DFT results

- cubic ZrMgF6: HSEsol magnetic moment 0.00 Bohr magnetons per atom
- orthorhombic Ba3O2Te in Cmcm: r2SCAN+rVV10 calculated density 5.07 g/cm³, E_hull (compound itself excluded from the hull) 112 meV/atom, atomization energy per atom 4.97 eV per atom
- CsBa2PCl2 in P63/mmc: DFT-HSE06 calculated smallest valence-to-conduction band separation at the same k-point 2.05 eV, calculated Eg (with SOC) 2.03 eV
- cubic Hf2CN in Fd-3m: DFT-r2SCAN shear modulus μ 199 GPa, Young's modulus E 477 GPa
- Co3Ni2Pt in C2, (130) surface, slab: large: RPBE ΔE_O (RPBE) 0.11 eV
- tetragonal GaSc5S4 (310) in I4/m: DFT-r2SCAN surface formation energy 0.73 J/m^2
- orthorhombic ordered Cd0.25Zn0.75O in Pmn21: DD-r2SCANH with spin-orbit coupling calculated bandgap energy 2.52 eV [expt.: Cd0.25Zn0.75O (alloy, P63mc): band gap = 2.46 eV (film, near-band-edge luminescence)]
- hexagonal CuCaP in P63/mmc: r2SCAN+rVV10 volume 18.1 Å^3/atom
- Lu2Sc4MoN8 in Cm: DFT-r2SCAN calculated density 6.55 g/cm³, atomization energy per atom 6.29 eV per atom
- rhombohedral Pt8Ce in R-3m: DFT-r2SCAN (remark: the magnetic order is undecided) magnetic moment 0.00 Bohr magnetons per atom
- Fe13Cu2Si4 in R-3m: DFT-r2SCAN volume 11.3 Å^3/atom
- Ba3OTe2 in Pnma: r2SCAN+rVV10 K0 33 GPa